First-principles data

Within DFT (r2SCAN), banalsite (Na<sub>2</sub>BaAl<sub>4</sub>Si<sub>4</sub>O<sub>16</sub>) (space group #45) is found to have a highest phonon frequency of 1126 cm-1, a highest longitudinal phonon frequency at gamma of 1126 cm-1, a mean phonon frequency of 479 cm-1, a Debye temperature of the mean phonon frequency of 919 K, a widest phonon gap of 150 cm-1 and a zero point energy of 89.1 meV/atom.
SrScS<sub>2</sub>F (space group #123) was studied in DFT (r2SCAN), where its strongest infrared line equals 337 cm-1, its strongest infrared line's intensity equals 1082 km/mol, its total infrared intensity equals 3627 km/mol and its highest polar longitudinal frequency equals 555 cm-1.
Within r²SCAN and r²SCAN+rVV10, BaV<sub>2</sub>F<sub>12</sub> (space group #5) is found to have a static dielectric constant of 5.8.
KPd<sub>2</sub>O<sub>3</sub> (space group #166) (for T = 600 K) was studied in DFT (r2SCAN), where its median speed (heat carriers along the best direction) equals 2.3 km/s and its median lifetime (heat carriers along the best direction) equals 4.4 ps.
Within DFT (r2SCAN), RhSbO<sub>4</sub> (space group #109) is found to have a mean longitudinal polar phonon of 54 meV.
Within r²SCAN+rVV10, BiTeSe (space group #12) is found to have an energy above hull of 43 meV/atom, a cohesive energy of 2.87 eV/atom, a density of 7.41 g/cm³ and a formation energy with spin-orbit coupling of -0.212 eV/atom.
BaCu2GeS4 (space group P3121) was studied in DFT (r2SCAN), where its volume equals 21.6 Å³/atom. As measured, BaCu2GeS4 (P31) has a volume of 21.65 Å³/atom (diffraction).
Within r²SCAN+U and HSE06, Ca<sub>2</sub>CoF<sub>6</sub> (space group #14) is found to have an electronic permittivity of 2.12, an ionic permittivity of 4.42, a refractive index of 1.46, a birefringence of 0.023, a reflectance below the gap of 0.034 and an electronic polarisability of 8.02 Å³ per formula unit.
Within r²SCAN+rVV10, ordered Hf<sub>0.5</sub>Ti<sub>0.5</sub>S<sub>3</sub> (space group #6) (for T = 300 K) is found to have a median speed (heat carriers along the worst direction) of 1.8 km/s and a median lifetime (heat carriers along the worst direction) of 75 ps.
BaAuSF (space group Cmme) was studied in DFT (r2SCAN), where its mean phonon frequency (Ba) equals 96 cm-1, its mean phonon frequency (Au) equals 73 cm-1, its mean phonon frequency (S) equals 236 cm-1 and its mean phonon frequency (F) equals 222 cm-1.
Within r²SCAN+rVV10, La4N2Se3 (space group C2/c) (at 300 K) is found to have a lattice thermal conductivity within one 100 nm grain (a) of 1.8 W/(m K), a lattice thermal conductivity within one 100 nm grain (b) of 1.9 W/(m K) and a lattice thermal conductivity within one 100 nm grain (c) of 1.9 W/(m K).
CuGaTeS (space group #24) was studied in DFT (r2SCAN), where its elastic constant (C11) equals 92.7 GPa, its elastic constant (C12) equals 54.6 GPa, its elastic constant (C13) equals 52.1 GPa, its elastic constant (C22) equals 92.5 GPa, its elastic constant (C23) equals 53.7 GPa and its elastic constant (C33) equals 93.9 GPa.
Within HSE06 with spin–orbit coupling, electrons in Ba3HfTi2O9 (space group P-3m1) is found to have a highest power factor over relaxation time (300 K) of 24 ×10¹⁰ W/(m K² s), a highest power factor over relaxation time (600 K) of 63 ×10¹⁰ W/(m K² s) and a highest power factor over relaxation time (900 K) of 94 ×10¹⁰ W/(m K² s).
ordered Mg<sub>0.2</sub>Zn<sub>0.8</sub>S (space group #156) was studied in DFT (r2SCAN) (remark: signs depend on the cell's orientation), where its second-harmonic coefficient (d33) equals -6.66 pm/V, its second-harmonic coefficient (d31) equals 3.22 pm/V and its second-harmonic coefficient (d22) equals -1.66 pm/V.
Within r²SCAN+rVV10, rubidium magnesium iodide (space group #62) is found to have a vibrational free energy (50 K) of 15 meV/atom, a vibrational free energy (100 K) of 6 meV/atom, a vibrational free energy (200 K) of -27 meV/atom, a vibrational free energy (298 K) of -72 meV/atom, a vibrational free energy (600 K) of -256 meV/atom and a vibrational free energy (1000 K) of -559 meV/atom.
Within r²SCAN+U, Co2Ta2O7 (space group C2/m) (remark: has imaginary modes; without LO-TO splitting) is found to have a highest zone-center phonon frequency of 945 cm-1.